Computed values

Calculations on BiTaO4 (space group Pnna) with HSE yield a calculated band gap of 4.46 eV. Experimentally, BiTaO4 (P-1) has a band gap of 2.77 eV (powder, UV-visible diffuse reflectance).
Calculations on Ga2GeTe (space group I-42d) with DD-RSH-CAM with spin-orbit coupling yield a calculated band gap of 1.08 eV.
Calculations on cementite-type Co3C with r²SCAN yield a calculated band gap of 0.00 eV.
With r²SCAN, we obtain for CaNiIn2 (space group Cmcm) a calculated band gap of 0.00 eV.
Calculations on NdNb2O6F (space group Imma, no. 74) with HSE (remark: 4f levels left out) yield a calculated band gap of 3.97 eV.
With HSE, we obtain for RaSiN2 (space group Cmce, no. 64) a calculated band gap of 3.81 eV.
With HSE, we obtain for ordered GeSe0.75S0.25 (space group P-1, no. 2) a calculated band gap of 1.45 eV. In experiments on GeSe0.75S0.25 (alloy, Pnma), the band gap is 1.27 eV (nanostructure, diffuse reflectance).
With HSE06 with spin-orbit coupling, we obtain for rock-salt PbSe (space group Fm-3m) a calculated band gap of 0.20 eV. In experiments on PbSe (Fm-3m), the band gap is 0.26 eV (NaCl type, at L).
Calculations on PtSe (space group P42/mmc) with HSE yield a calculated band gap of 0.99 eV.
Calculations on laitakarite (Bi4Se3) (space group R-3m, no. 166) with HSE06 with spin-orbit coupling yield a calculated band gap of 0.00 eV.
Calculations on BaHgO2 (space group R-3m) with G0W0 with spin-orbit coupling yield a calculated band gap of 4.61 eV.
With HSE, we obtain for Rb3(CO3)F (space group R-3c, no. 167) a calculated band gap of 5.39 eV.